Within PBE, a 2D sheet of GeSb₂Se₄ (remark: without LO-TO splitting) is found to have a maximum zone-center phonon frequency (no LO-TO splitting) of 213 1/cm.
TiMoN (space group Pmn2₁, orthorhombic) was studied in PET-OMAD-S (machine-learned potential) (remark: without LO-TO splitting), where its maximum zone-center phonon frequency (no LO-TO splitting) equals 600 1/cm.
Ni₈CoMn₃ (space group P4/mmm, tetragonal) was studied in MEAM (force field) (remark: without LO-TO splitting), where its maximum zone-center phonon frequency (no LO-TO splitting) equals 316 1/cm.
Within MACE-MPA-0+D3(BJ) (machine-learned potential), BiLiO₃ (space group R3̄c, rhombohedral) (remark: without LO-TO splitting) is found to have a maximum zone-center phonon frequency (no LO-TO splitting) of 654 1/cm.
Within SevenNet-0 (machine-learned potential), PbRh₆Ge (space group P6̄m2, hexagonal) (remark: without LO-TO splitting) is found to have a maximum zone-center phonon frequency (no LO-TO splitting) of 203 1/cm.
Within rev-vdW-DF2, BN (space group Fmm2, orthorhombic) (biaxially strained by -1.5% in the (010) plane) (remark: without LO-TO splitting) is found to have a maximum zone-center phonon frequency (no LO-TO splitting) of 1427 1/cm. When unstrained BN (hexagonal, AA' stacking, P63/mmc) is measured, the highest zone-centre phonon is 1367 cm⁻¹ (infrared spectroscopy).
Within PET-OMat-S (machine-learned potential), anatase TiO₂ (space group I4₁/amd, tetragonal) (uniaxial [001] strain of -0.75%) (remark: without LO-TO splitting) is found to have a maximum zone-center phonon frequency (no LO-TO splitting) of 602 1/cm. In experiments on unstrained TiO2 (anatase, I41/amd), the highest zone-centre phonon is 639 cm⁻¹ (powder, Raman).
Within PBE, LaLi₃PAs (space group P3m1, trigonal) (remark: without LO-TO splitting) is found to have a maximum zone-center phonon frequency (no LO-TO splitting) of 423 1/cm.